Simulation summary

1T-SnS2, uniaxially strained by -2.25% along [1-100], zero transverse strain by PBE+D3(BJ) -> E_strained − E_unstrained 5.071 meV/atom, σ (uniaxial, tension positive) -3.080 GPa
cristobalite-type BPO4 (I-4), under 4.5 GPa by PW91 -> electron effective mass m* 0.58 mₑ
delafossite CuGaO2 (R-3m), +2% (0001) biaxial strain, out-of-plane dimension fixed by DFT-PBEsol -> E_strained − E_unstrained 8.036 meV/atom, ⟨σ∥⟩ (tension positive) 6.020 GPa
ZnSiN2 (R-3m), +1.6% (0001) biaxial strain, out-of-plane dimension fixed by DFT-PBEsol -> mh* (harmonic average over directions) 0.674 mₑ, E_strained − E_unstrained 8.018 meV/atom, ⟨σ∥⟩ (tension positive) 10.04 GPa
Ga4As3P (P-43m) by HSE06@PBE -> calculated bandgap 1.6 eV; vs expt.: Ga4As3P (alloy, F-43m): band gap = 1.72 eV (film, photoluminescence)
HgMgBi (P4/nmm) by DFT-r2SCAN -> V/N 26 A^3/atom
RuO2 (P42/mnm) by DFT-PBEsol -> V/N 10 A^3/atom; vs expt.: volume = 10.46 Å³/atom (diffraction)
HfTaNb2C4 (I-4m2) by DFT-PBEsol -> intrinsic resistivity at 300 K 21 μΩ·cm